Simulation summary

[PET-OMat-S (machine-learned potential)] Hf2ZrC2N in P3m1, -1.2% biaxial strain in the (0001) plane: average volume per atom = 12.2 Å3/atom
[SCAN] rhombohedral Sn2GeSi7 in R3m, +3% (0001) biaxial strain: average volume per atom = 24.0 Å3/atom
[GFN1-xTB (tight binding)] trigonal Bi7AsTe4 in P3m1: average volume per atom = 29.9 Å3/atom
[rVV10] AlB2N3 in Fmm2, at 1 GPa: average volume per atom = 10.2 Å3/atom
[PET-OMAD-S (machine-learned potential)] Ga3NO3 in P63/m: average volume per atom = 13.1 Å3/atom
[PBE] tetragonal SiGe in I-4m2: average volume per atom = 22.5 Å3/atom
[MACE-MPA-0 (machine-learned potential)] tetragonal MnFeCo3Pd3 in P4mm, +0.8% (001) biaxial strain: average volume per atom = 13.4 Å3/atom
[PET-OMat-S (machine-learned potential)] orthorhombic Sc4Ru2InAl in Pmmm: average volume per atom = 18.9 Å3/atom
[PBEsol] NbAs2 in C2/m: average volume per atom = 17.7 Å3/atom [observed: volume 18.01 Å³/atom (295 K, diffraction)]
[r2SCAN] tetragonal B2AsSb in P-4m2, -1% (001) biaxial strain: average volume per atom = 15.6 Å3/atom
[PBE] hexagonal HfN in P63/mmc (remark: doubtful): average volume per atom = 11.7 Å3/atom [observed: HfN (Fm-3m): volume 11.53 Å³/atom (diffraction)]
[r2SCAN] triclinic SnGeSi2O8 in P1, +3% (001) biaxial strain: average volume per atom = 17.5 Å3/atom
[revTPSS] tetragonal Pb2HfSnO6 in P4/mmm, P = 20 GPa: average volume per atom = 12.5 Å3/atom
[PET-OMAD-S (machine-learned potential)] monoclinic HfSi5Ge5C in Cm: average volume per atom = 20.0 Å3/atom
[PBEsol] hexagonal TiMn2 in P63/mmc, -2% (0001) biaxial strain: average volume per atom = 11.9 Å3/atom [observed: unstrained TiMn2 (P63/mmc): volume 13.38 Å³/atom (diffraction)]
[GFN1-xTB (tight binding)] hexagonal MoSSe in P-6m2, +1.2% (0001) biaxial strain (remark: doubtful: it relaxed to a cell whose proportions differ from the given one's by over 8%): average volume per atom = 19.4 Å3/atom